formula & symmetry & system & theory & average volume per atom [Å3/atom] & experiment \\
\hline
AlOsRu6Ti6 & R-3m & - & DFT-r2SCAN & 14.3 & - \\
Cs2SrF4 & Cmce & - & r2SCAN+rVV10 & 23.4 & - \\
calcium hexaboride & Pm-3m & spin-unpolarized & DFT-r2SCAN & 10.1 & CaB6 (Pm-3m): volume 10.21 Å³/atom (diffraction) \\
Sr2BiAlO6 & P21/c & - & DFT-r2SCAN & 12.5 & - \\
ruthenium arsenide & Pm-3m & - & DFT-r2SCAN & 14.3 & - \\
BiGe5Se6 & P21/m & - & rev-vdW-DF2 & 24.1 & - \\
B2TeO6 & R-3 & - & DFT-r2SCAN & 11.6 & - \\
CNb2Se2 & R-3m & - & r2SCAN+rVV10 & 17.2 & - \\
Na4CuAgSb2 & Pmma & - & r2SCAN+rVV10 & 24.8 & - \\
Ba9K2O4Sn3 & Cmmm & - & r2SCAN+rVV10 & 31.1 & - \\
CdO6PbTe & P321 & - & DFT-r2SCAN & 13.3 & - \\
N5NbTi4 & I4/m & - & DFT-r2SCAN & 9.7 & - \\
O7RbTl3V2 & P3m1 & - & DFT-r2SCAN & 18.5 & - \\
sodium pyrosulfate & C2 & - & HSEsol & 13.1 & Na2S2O7 (P-1): volume 12.47 Å³/atom (diffraction) \\
KBa3Sr4Ir4Ta4O24 & P-3m1 & - & DFT-r2SCAN & 13.3 & - \\
LuCu & Cmcm & - & DFT-r2SCAN & 19.7 & - \\
KNO2Zr2 & P-3m1 & - & DFT-r2SCAN & 13.5 & - \\
tungsten dioxide & P42/mnm & - & r2SCAN+U & 11.7 & WO2 (P21/c): volume 11.09 Å³/atom (diffraction) \\
Al2CaNi & Cmcm & - & DFT-r2SCAN & 18.6 & - \\
HfHg2Mn & P4/nmm & - & DFT-r2SCAN & 20.1 & - \\
Hg2Ni2O7 & Fd-3m & - & DFT-r2SCAN & 10.7 & - \\
ψ-Au3In2 & - & - & DFT-r2SCAN & 21.2 & - \\
AlBr6In & R3 & - & r2SCAN+rVV10 & 28.9 & - \\
MgNb2O4 & Pbcn & - & DFT-r2SCAN & 11.2 & - \\
O48OsTe15 & R-3 & - & DFT-r2SCAN & 11.5 & - \\
HfMoO4 & I41md & - & DFT-r2SCAN & 12.0 & - \\
Li2O16Sc2TeW3 & P2 & - & DFT-r2SCAN & 11.3 & - \\
Ga2Ge3Ni3O12 & C2/m & - & DFT-HSE06 & 10.2 & - \\
AcH2N2Na & Cm & - & DFT-r2SCAN & 13.5 & - \\
Ba2CaSnTe4 & Pmc21 & - & DFT-HSE06 & 38.4 & - \\
LiZr2Pd2 & I4/mmm & - & DFT-r2SCAN & 17.5 & - \\
GaSe4ThTl & P4/nbm & - & DFT-r2SCAN & 28.3 & - \\